Computed values

- Cu3ZnO4 (Cmmm): MACE-MPA-0 (machine-learned potential) (remark: without LO-TO splitting) highest optical phonon frequency at Γ 462 1/cm
- GaAl4As4Sb (#160), (0001) in-plane biaxial strain of -2.4%: DFT-PBE strain energy 12.89 meV per atom, average in-plane stress (tensile positive) -3.572 GPa
- intermetallic K4PtPd (#166): PET-OMat-S (machine-learned potential) ΔE_f 0.0 eV per atom
- 3C-SiC (#216), under uniaxial strain of +2.4% in the [001] direction, other dimensions fixed: DFT-PBEsol theoretical E_g^dir 4.394 eV [expt.: unstrained SiC (3C, F-43m): smallest direct gap 6.0 eV (298 K)]
- bismuth niobium oxide BiNbO4 (#119), under an applied pressure of 15 GPa: DFT-PBE theoretical bandgap energy 0.7 eV [expt.: BiNbO4 (phase not stated) at ambient pressure: band gap 2.6 eV]
- 1T-NbSe2: rVV10 theoretical bandgap energy 0.0 eV [expt.: NbSe2 (trigonal prismatic polymorph): band gap 0 eV (a metal, no gap)]
- In2B2P3Sb (Cmm2): DFT-PBE ΔE_f 0.1 eV per atom
- antifluorite Li2Te (#225), under an applied pressure of 1 GPa: TASK electron effective mass m* 0.34 mₑ
- KLiHI (#99): HSE06@PBE theoretical E_g^dir 4.786 eV
- β′-AgZn (#221): r²SCAN+D3(BJ) D(E) averaged from about 0.2 eV below to about 0.2 eV above E_F 0.240 states/eV per atom, mean Fermi velocity ⟨v_F⟩ 14.56 10⁵ m/s
- Ta2Si4C3Ge3 (P3m1): rev-vdW-DF2 cell volume per atom 15 Å³ per atom
- cesium iodide CsI (#225), ε_biax = +3% in the (001) plane, all other strains zero: PET-MAD-S 1.6 (machine-learned potential) (remark: without LO-TO splitting) highest optical phonon frequency at Γ 64 1/cm [expt.: unstrained CsI (Pm-3m): highest zone-centre phonon 63.71 cm⁻¹ (measured phonon dispersion)]
- intermetallic Fe4CoPdNi2 (#38): DFT-PBEsol ΔE_f 0.0 eV per atom
- SrCdZnAs2 (P3m1), +2% biaxial strain in the (0001) plane: DFT-PBEsol out-of-plane strain normal to (0001) -1.488 %
- molybdenum selenide MoSe2, atomically thin sheet, in the MoS2 lattice: rSCAN electron affinity 3.9 eV
- WC-type NbN, (0001) in-plane biaxial strain of -1.5%: MACE-MPA-0 (machine-learned potential) strain energy 12.22 meV per atom, average in-plane stress (tensile positive) -12.26 GPa